Calculated properties

* tetragonal HfZrGe2O8 in I-4m2, #119: r²SCAN mean high-frequency relative permittivity 4.081, static refractive index n(0) averaged over directions 2.020, extraordinary minus ordinary refractive index 0.098
* tetragonal Rb2SF4Cl2 in I4/m, #87: PBEsol+D3(BJ) mean high-frequency relative permittivity 2.555, static refractive index n(0) averaged over directions 1.598, extraordinary minus ordinary refractive index 0.259
* monoclinic Li2YSbSe4 in P2/m, #10: PBEsol mean high-frequency relative permittivity 10.03, static refractive index n(0) averaged over directions 3.167
* zinc-blende GaN in F-43m: PBEsol mean high-frequency relative permittivity 5.942, static refractive index n(0) averaged over directions 2.438, extraordinary minus ordinary refractive index 0.000 [experiment: electronic permittivity 5.35 (zinc blende, single crystal, 300 K), refractive index 2.3 (zinc blende, infrared)]
* monoclinic Sr2SiO4 in P21/m, #11: PBEsol mean high-frequency relative permittivity 3.168, static refractive index n(0) averaged over directions 1.780 [experiment: Sr2SiO4 (phase not stated): refractive index 1.752 (at 656.3 nm, greatest principal value)]
* tetragonal BaTiO3 in P4mm, -0.8% biaxial strain in the (110) plane: LDA mean high-frequency relative permittivity 6.145, static refractive index n(0) averaged over directions 2.479 [experiment: unstrained BaTiO3 (P4mm): electronic permittivity 5.8 (square of refractive index), refractive index 2.365 (at 546 nm)]
* tetragonal Sr2CaSbCl3 in P4/mmm, #123: r²SCAN mean high-frequency relative permittivity 3.938, static refractive index n(0) averaged over directions 1.985
* trigonal cesium silver lead fluoride CsAgPbF6 in P312, #149: PBEsol (remark: doubtful) mean high-frequency relative permittivity 2.383, static refractive index n(0) averaged over directions 1.544
* tetragonal magnesium tin selenide Mg3SnSe4 in I-42m, #121: LDA mean high-frequency relative permittivity 6.320, static refractive index n(0) averaged over directions 2.514, extraordinary minus ordinary refractive index -0.104
* tetragonal Cs2HfBrI5 in I4mm, #107: r²SCAN mean high-frequency relative permittivity 3.645, static refractive index n(0) averaged over directions 1.909, extraordinary minus ordinary refractive index -0.040
* cubic cesium potassium hydride Cs3KH4 in Pm-3m, #221: r²SCAN mean high-frequency relative permittivity 2.800, static refractive index n(0) averaged over directions 1.673, extraordinary minus ordinary refractive index 0.000
* tetragonal sodium beryllium arsenide NaBeAs in P4/nmm, #129: r²SCAN mean high-frequency relative permittivity 7.303, static refractive index n(0) averaged over directions 2.702
* orthorhombic Al4PAs3 in Amm2, #38: PBEsol (remark: doubtful) mean high-frequency relative permittivity 9.219, lattice thermal conductivity at 300 K, averaged over x, y and z 44.81 W m-1 K-1, directionally averaged lattice thermal conductivity at 300 K without isotope scattering 44.81 W m-1 K-1, static refractive index n(0) averaged over directions 3.036
* wurtzite GaP, under biaxial strain of +1% in the (11-20) plane: PBEsol (remark: doubtful) mean high-frequency relative permittivity 10.50, static refractive index n(0) averaged over directions 3.240 [experiment: unstrained GaP (F-43m): electronic permittivity 9.11, refractive index 3.2 (298 K)]
* monoclinic Ca3AlGa2Si2NbO14 in C2, #5, -0.5% strain applied along the [100] axis: r²SCAN+D3(BJ)-ATM mean high-frequency relative permittivity 3.291, static refractive index n(0) averaged over directions 1.814
* RbMgSb in P4/nmm: LDA (remark: doubtful) mean high-frequency relative permittivity 7.819, static refractive index n(0) averaged over directions 2.796